Task: estimate the MACE-MPA-0 (machine-learned potential) result for hexagonal RbVCl3 (P6_3/mmc) (+0.75% biaxial strain in the (0001) plane).
Answer: mean atomic volume 27.0 Å³/atom
Experimentally, unstrained RbVCl3 (P63/mmc) has a volume of 25.77 Å³/atom (diffraction).

Q: What does GGA-PBEsol give for KLiS2 (P63/mmc)?
A: The electron effective mass is 0.43 mₑ.

Task: estimate the HSE06@PBE result for W3MoO12 (P4) (+2% biaxial strain in the (001) plane).
Answer: calculated band-gap energy 1.81 eV

Task: estimate the rev-vdW-DF2 result for tetragonal SrRuO3 (I4/mcm) (+2% biaxial strain in the (001) plane).
Answer: net magnetic moment μ 0.33 μB/atom
In the lab, unstrained SrRuO3 (orthorhombic) shows a saturation moment per atom of 0.28 μB (low temperature).

Q: What does SevenNet-l3i5 (machine-learned potential) give for monoclinic LuScTi2O7 (C2/c)?
A: The mean atomic volume is 13.9 Å³/atom.

Q: What does r²SCAN give for tetragonal YScN2 (P4/mmm) (remark: without LO-TO splitting)?
A: The highest Γ-point phonon frequency is 530 cm⁻¹.

Q: What does GGA-PBEsol give for a 2D sheet of Cu2WS4?
A: The IP is 5.69 eV.

Task: estimate the SevenNet-0 (machine-learned potential) result for HfNbTa2Mo4 (P4/mmm).
Answer: VRH shear modulus G 29.47 GPa, E_VRH 84.43 GPa, elastic constant C11 247.8 GPa, elastic constant C12 198.2 GPa, elastic constant C13 181.0 GPa and elastic constant C33 262.4 GPa

Q: What does GGA-PBE give for orthorhombic Tm2CrFeB4 (Pmmn)?
A: The ΔHf is -0.30 eV/atom.

Task: estimate the GGA-PBE result for In2GaAlO6 (R3) (+2% uniaxial strain along [0001]).
Answer: a-axis lattice constant 5.246 Å, lattice constant c 14.07 Å, mass per unit volume 6.273 g/cm³, mean NN distance 1.978 Å, shortest bond length from O to its first coordination sphere 1.907 Å and longest O bond length in the first coordination shell 2.289 Å

Task: estimate the RPBE result for monoclinic ordered Mg0.25Zn0.75S0.5Se0.5 (Pm) (+2.4% shear strain between [001] and [100]).
Answer: calculated smallest direct gap 1.687 eV

Q: What does r2SCAN+rVV10 give for Cd5ZnS5Se (P2)?
A: The electron effective mass is 0.14 mₑ.

Q: What does PET-MAD-S 1.6 (machine-learned potential) give for CuRu2P2I2 (F-43m) (-0.5% uniaxial strain along [111])?
A: The energy relative to the unstrained structure is 0.037 meV atom⁻¹ and the axial stress under uniaxial loading (tensile positive) is -0.371 GPa.

Q: What does r²SCAN give for monoclinic SnGe4Si7 (Cm) (+0.75% uniaxial strain along [010]) (remark: doubtful)?
A: The electron effective mass is 0.29 mₑ.

Task: estimate the r²SCAN result for orthorhombic LiH2OCl (Cmcm) (+1.5% biaxial strain in the (100) plane).
Answer: mean atomic volume 11.3 Å³/atom
Experiment gives unstrained LiH2OCl (Cmcm) a volume of 11.10 Å³/atom (diffraction).

Task: estimate the PET-OMat-S (machine-learned potential) result for tetragonal PbZn2PAs (P4mm).
Answer: ΔHf -0.04 eV/atom

Task: estimate the SevenNet-l3i5 (machine-learned potential) result for VTaMoC3 (P3m1).
Answer: elastic constant C44 141.0 GPa

Q: What does PET-OMAD-S (machine-learned potential) give for hexagonal K5SeCl3 (P-62m) (remark: without LO-TO splitting)?
A: The highest Γ-point phonon frequency is 183 cm⁻¹.

Task: estimate the GGA-PBE result for trigonal Cd3Zn3SSe5 (P3m1).
Answer: mean atomic volume 26.0 Å³/atom

Q: What does r²SCAN give for rhombohedral Zn2AsF (R3m) (at 10 GPa)?
A: The mean atomic volume is 14.4 Å³/atom.

Task: estimate the LAK result for orthorhombic TaSiCSn (Pmm2) (remark: doubtful).
Answer: density of states N(E) averaged over approximately EF ± 0.2 eV 0.552 states/eV per atom and average band velocity magnitude at EF 3.283 10⁵ m/s

Task: estimate the GGA-PBEsol result for HfCoNiSi2 (C2).
Answer: mass per unit volume 8.945 g/cm³, mean NN distance 2.345 Å, a-axis lattice constant 5.225 Å, unit-cell edge length b 15.63 Å, lattice constant c 5.469 Å and β (conventional cell) 118.5 degrees

Q: What does GGA-PBEsol give for monoclinic CoPt3Ge2Si2 (Pm)?
A: The ΔHf is -0.59 eV/atom.

Task: estimate the GGA-PBE result for Nb2AlC MAX phase.
Answer: mean atomic volume 14.6 Å³/atom